Computed values

formula	space group	method	V/N [Å^3/atom]	expt.
Zn2Ga2Al3	C2/m, No. 12	r²SCAN+SOC	15.9	-
Rh2Al2Si	P-3m1	PET-MAD-S 1.6 (machine-learned potential)	14.7	-
Hf2ZrPdNiCuAl3	Pm	BEEF-vdW	16.8	-
Li2Ba2BiSb	Imma, No. 74	SevenNet-0 (machine-learned potential)	31.8	-
Co3PdNi2	P4/mmm	DFT-r2SCAN	11.5	-
3R-AgAlO2	-	DFT-r2SCAN	11.0	AgAlO2 (P63/mmc): volume 11.09 Å³/atom (diffraction)
Rb2ZnAsH	P21/m	PET-OMat-S (machine-learned potential)	29.6	-
BaCu2Se2	P-3m1, No. 164	DFT-HSE06	23.1	BaCu2Se2 (Pnma): volume 21.75 Å³/atom (diffraction)
Ba2Cu3O5	Cmmm, No. 65	DFT-PBEsol	14.6	-
Mg6Sb2N	Fm-3m	DFT-HSE06	19.4	-
Mn6Ga5Al	Cmmm, No. 65	PET-OMat-S (machine-learned potential)	13.4	-
AgInS2	C2/m, No. 12	SevenNet-l3i5 (machine-learned potential)	25.0	AgInS2 (R-3m): volume 19.76 Å³/atom (diffraction)